Calculated properties

BaLiP [P6₃/mmc] was studied in DFT-PBEsol, where its calculated bandgap energy equals 0.87 eV.
Within DFT (LDA), CuNbTaHf [F4̄3m] is found to have an E_form of 0.08 eV/atom.
InPt₇ [Fm3̄m] was studied in PET-MAD-S 1.6 (machine-learned potential), where its shear modulus (VRH average) equals 46.69 GPa, its Hill-averaged Young's modulus equals 130.2 GPa, its C11 equals 253.0 GPa, its C12 equals 181.8 GPa, its C44 equals 55.96 GPa and its Voigt-Reuss-Hill Poisson ratio ν_VRH equals 0.394.
Within BEEF-vdW, Ca₃PCl₃ [Cmmm] is found to have a volume per atom of 27.1 Å³/atom. When Ca3PCl3 (Pm-3m) is measured, the volume is 26.22 Å³/atom (diffraction).